First-principles data

Formula & Space group & Case & experiment & Functional & Remark & Result \\
\hline
Mg2Al3In3 & C222 & - & - & DFT (LDA) & - & computed band gap 0.0 eV \\
fergusonite LaNbO4 & - & +2% (010) biaxial strain & unstrained LaNbO4 (monoclinic fergusonite, C2/c): highest zone-centre phonon 803.4 cm⁻¹ (powder, 300 K, Raman spectroscopy) & DFT-PBEsol & without LO-TO splitting & highest optical phonon frequency at Γ 774 1/cm \\
Ga5P4Sb & Imm2 & - & - & DFT-PBEsol & - & hole conductivity effective mass (directional harmonic mean) 0.272 m_0; Hill shear modulus 47.59 GPa; polycrystalline Young's modulus (Hill) 118.2 GPa; Voigt-Reuss-Hill Poisson ratio ν_VRH 0.241; empirically predicted hardness H_V 7.187 GPa \\
GaAlPSb & I212121 & - & - & DFT-HSE06 & - & atomic volume 25 Å³ per atom \\
TaV4 & #166 & - & - & DFT-HSE06 & - & DOS near E_F (about ±0.2 eV) 1.260 states/eV per atom \\
BaBr2O4 & #68 & - & - & BLYP+D3(BJ) & - & atomic volume 19 Å³ per atom \\
CO3Sr & #160 & uniaxial strain ε = +1% along [1-100] & unstrained CO3Sr (Pnma): highest zone-centre phonon 1546 cm⁻¹ (298 K, Raman spectroscopy) & PBEsol+D3(BJ) & without LO-TO splitting & highest optical phonon frequency at Γ 1440 1/cm \\
F6FeV & #148 & +1% (0001) biaxial strain & - & HSE12 & - & magnetic moment per atom 0.4 μB/atom \\
elpasolite Cl6Cs2NaY & - & - & - & GW (G₀W₀@r2SCAN) & - & computed band gap 8.2 eV \\
AuCoS2 & #166 & - & - & DFT-HSE06 & - & atomic volume 17 Å³ per atom \\
AgAu2Ga2La & #164 & - & - & MACE-MPA-0 (machine-learned potential) & without LO-TO splitting & highest optical phonon frequency at Γ 155 1/cm \\
Ge5SiN8 & F-43m & -1.5% biaxial strain in the (111) plane & - & DFT-PBEsol & - & strain energy 8.795 meV atom⁻¹; mean in-plane stress σ_∥ (positive = tensile) -9.997 GPa \\
LaLuO6Sc2 & #156 & - & - & DFT-r2SCAN & - & min. optical phonon freq. at Γ (imag. as negative) 68.07 1/cm; mean high-frequency relative permittivity 4.577; long-wavelength refractive index n_∞ averaged over polarisation directions 2.139; birefringence (n_e − n_o) -0.056 \\
AsGeSbZn & #9 & - & - & DFT-HSE06 & - & formation energy per atom -0.1 eV per atom \\
B2Mn2Tb & #139 & - & - & MACE-MPA-0 (machine-learned potential) & not the ground state & Hill shear modulus 79.85 GPa; polycrystalline Young's modulus (Hill) 196.0 GPa; elastic modulus C11 236.0 GPa; elastic modulus C12 103.8 GPa; elastic modulus C13 66.37 GPa; elastic modulus C33 163.7 GPa \\
IO6ScSn & #149 & (0001) in-plane biaxial strain of +2.4%, no out-of-plane cell relaxation & - & DFT-r2SCAN & without LO-TO splitting & highest optical phonon frequency at Γ 635 1/cm \\